DFT results

Q: What does r²SCAN give for orthorhombic BeSiP2 (Pna2_1)?
A: The formation enthalpy is -0.4 eV per atom.

Q: What does r²SCAN give for SiP2O7 (P63/m)?
A: The formation enthalpy is -2.5 eV per atom.

Q: What does GGA-PBE give for hexagonal LaPtSn (P6_3/mmc)?
A: The net magnetic moment μ is 0.0 μB/atom.

Task: estimate the GGA-PBE result for rhombohedral La2Ni4Zn3 (R-3m).
Answer: bulk modulus 93 GPa

Task: estimate the GGA-PBE result for matlockite-type SrClF (P4/nmm).
Answer: average volume per atom 20 Å3/atom
Experimentally, it has a volume of 19.74 Å³/atom (diffraction).

Task: estimate the r²SCAN result for monoclinic NiTeSe (P2_1/c).
Answer: net magnetic moment μ 0.0 μB/atom

Task: estimate the r²SCAN+rVV10 result for orthorhombic In2Te2Se (Imm2).
Answer: bulk modulus 25 GPa

Task: estimate the HSE result for tetragonal KMgPO4 (I-4).
Answer: net magnetic moment μ 0.0 μB/atom

Task: estimate the r²SCAN+U result for cubic Sr3Cr2W2O12 (Pn-3m).
Answer: calculated minimum direct band gap 1.89 eV

Task: estimate the HSE result for MnS2O7 (C2).
Answer: calculated minimum direct band gap 6.47 eV

Task: estimate the r²SCAN+rVV10 result for monoclinic PdICl (Pc).
Answer: average volume per atom 27 Å3/atom

Task: estimate the GGA-PBE result for rhombohedral CrMnGaC (R3m).
Answer: average volume per atom 11 Å3/atom